Simulation summary

| formula | space group | system | functional | remark | computed Eg^dir [eV] | experiment |
|---|---|---|---|---|---|---|
| NaSe | #160 | on the lattice of NaS | vdW-DF2 | doubtful: the gap is so narrow that the bands may be crossed or inverted | 0.101 | - |
| ordered CuIn0.5Ga0.5Te2 | #82 | +2.25% biaxial strain in the (110) plane | PBE0 | - | 1.455 | CuIn0.5Ga0.5Te2 (alloy, I-42d): band gap 1.27 eV (film, optical absorption) |